At the r2SCAN+rVV10 level, YAu3S3 (Fddd) shows a calculated VBM–CBM gap of 1.38 eV.
At the HSE06 level, NiTaO₄ (I4₁md) shows a calculated VBM–CBM gap of 2.38 eV.
According to r2SCAN, Mg₅SiSb₂ (I-4m2) has a calculated VBM–CBM gap of 1.07 eV.
According to HSE06, BaTcO₃ (P6₃/mmc) has a calculated VBM–CBM gap of 2.95 eV.
At the HSE06 level, Mg₅Be₇As₈ (P-42m) shows a calculated VBM–CBM gap of 1.57 eV.
At the HSE06 level, alpha-As2Te3 (C2/m) shows a calculated VBM–CBM gap of 0.67 eV. Experimentally, As2Te3 (C2/m) has a band gap of 0.46 eV (alpha, monoclinic).
At the r2SCAN level, HfZr₂O₆ (I4₁/amd) shows a calculated VBM–CBM gap of 4.56 eV.
According to r2SCAN+rVV10, GaHF4 (P21/c) has a calculated VBM–CBM gap of 6.44 eV.
According to r2SCAN+rVV10, Ti₂VSiP₅ (P2₁/c) has a calculated VBM–CBM gap of 0.00 eV.
At the HSE06 level, Cu₂Mn₃Se₄ (P-43m) shows a calculated VBM–CBM gap of 1.77 eV.
At the r2SCAN level, AuGeN (P21/m) shows a calculated VBM–CBM gap of 0.00 eV.
According to r2SCAN+rVV10, MnPt2AsF3 (P4/nmm) has a calculated VBM–CBM gap of 0.00 eV.
At the r2SCAN level, InMoO (P-3) shows a calculated VBM–CBM gap of 0.00 eV.
At the HSE06 level, calcium metatantalate (CaTa₂O₆) (Pmc2₁) shows a calculated VBM–CBM gap of 4.57 eV. Experiment gives CaTa2O6 (phase not stated) a band gap of 4.0 eV.
According to r2SCAN, Zr2GeN4 (P212121) has a calculated VBM–CBM gap of 2.28 eV.
At the r2SCAN level, YRhWO₆ (P2₁/c) shows a calculated VBM–CBM gap of 2.04 eV.
According to r2SCAN, Y₂PtO₅ (C2/m) (NSP calculation) has a calculated VBM–CBM gap of 2.11 eV.
According to r2SCAN+rVV10, YSbSe₄ (Pmn2₁) has a calculated VBM–CBM gap of 1.18 eV.
At the HSE06 level, Li₄NbO₅ (C2/c) shows a calculated VBM–CBM gap of 2.71 eV.
At the r2SCAN level, C14 HfFe2 (P63/mmc) shows a calculated VBM–CBM gap of 0.00 eV.
At the HSE06 level, Ra₂CaMoO₆ (Fm-3m) shows a calculated VBM–CBM gap of 3.47 eV.
According to DD-r2SCANH with spin-orbit coupling, GaTi2TaO8 (P2/m) has a calculated VBM–CBM gap of 4.33 eV.
According to r2SCAN+U+rVV10, Mn₂Sn₂O₅ (P-1) has a calculated VBM–CBM gap of 1.66 eV.
According to r2SCAN, R-niobium(V) oxide has a calculated VBM–CBM gap of 2.73 eV. Experiment gives Nb2O5 (phase not stated) a band gap of 3.4 eV (approximate).